Computed values

| Compound | Space group | System | expt. | Method | Remark | Result |
|---|---|---|---|---|---|---|
| WGeSi | C2/m, monoclinic | (010) in-plane biaxial strain of -1.2% | - | DFT (PBEsol) | - | atomic volume 14 Å³/atom |
| hcp Cu | - | - | Cu (fcc, Fm-3m): shear modulus 48.3 GPa, Young's modulus 125 GPa (298 K) | PET-OMat-S (machine-learned potential) | - | shear modulus (VRH average) 48.06 GPa; polycrystalline Young's modulus (Hill) 129.6 GPa; elastic constant C11 212.0 GPa; elastic constant C12 123.3 GPa; elastic constant C13 92.07 GPa; elastic constant C33 245.4 GPa |
| wurtzite SiGe | P63mc | - | - | PET-OMAD-S (machine-learned potential) | - | shear modulus (VRH average) 47.13 GPa; polycrystalline Young's modulus (Hill) 117.4 GPa; E − E(R-3m) 0.74 meV atom⁻¹ |
| In2BiBr | Imm2, orthorhombic | - | - | DFT (PBEsol) | - | E_f -0.3 eV/atom |
| Y3Ga2Al3N8 | Pm, monoclinic | - | - | DFT (r2SCAN) | - | ρ 4.713 g/cm^3; mean distance to the closest neighbouring atom 1.962 angstrom; unit cell dimension a 6.067 angstrom; unit-cell edge length b 3.360 angstrom; unit cell dimension c 10.36 angstrom; β (conventional cell) 90.57 degrees |
| Cd3STe2 | I-4m2, tetragonal | (100) in-plane biaxial strain of -1% | - | Stillinger-Weber (force field) | - | atomic volume 30 Å³/atom |
| AgTe | F-43m | - | - | DFT (PBE) | - | E_f 0.1 eV/atom |
| AgBiO3 | R-3, rhombohedral | under biaxial strain of -2.4% in the (0001) plane, other dimensions fixed | - | DFT (PBE) | doubtful | DOS near E_F (about ±0.2 eV) 0.218 states/eV per atom |
| TaVO4 | P-42_1m, tetragonal | - | - | LAK | - | magnetic moment 0.3 μB per atom |
| layered perovskite K2NiF4 | - | shear strain of +3% between the [100] and [001] directions | unstrained K2NiF4 (K2NiF4 type, I4/mmm): ordered moment 2 μB (for Ni) | PBE+U | - | largest single-site spin moment (m_max) 1.792 μ_B |
| zinc-blende InAs | F-43m | -0.75% uniaxial strain along [111] | unstrained InAs (F-43m): volume 27.79 Å³/atom (diffraction) | PET-OMat-S (machine-learned potential) | - | atomic volume 30 Å³/atom |
| VHf2NbO8 | Cmm2, orthorhombic | - | - | DFT (PBE) | doubtful | DOS near E_F (about ±0.4 eV) 0.305 states/eV per atom; spin polarization ratio near the Fermi energy 96.38 % |
| Ta5P6 | P6_3/mcm, hexagonal | - | - | DFT (PBE) | - | atomic volume 17 Å³/atom |
| RuVO4 | Cmmm, orthorhombic | under biaxial strain of +1% in the (001) plane, other dimensions fixed | - | SevenNet-0 (machine-learned potential) | doubtful: it relaxed to a cell whose proportions differ from the given one's by over 8% | strain energy E_s 3.010 meV atom⁻¹; mean in-plane normal stress in the tension-positive convention 4.478 GPa |
| Ga8P3As3Sb2 | Pm, monoclinic | shear strain of +3.6% between the [001] and [010] directions | - | DFT (r2SCAN) | - | strain energy E_s 3.448 meV atom⁻¹; τ_shear 1.326 GPa |
| LaSb2As3 | P-6m2, hexagonal | - | - | DFT (PBE) | - | elastic constant C44 42.02 GPa; VRH Poisson's ratio 0.287; longitudinal sound velocity v_l (polycrystalline) 3.979 km/s; polycrystalline transverse sound velocity 2.177 km/s; elastic-constant Debye temperature T_D 241.3 K |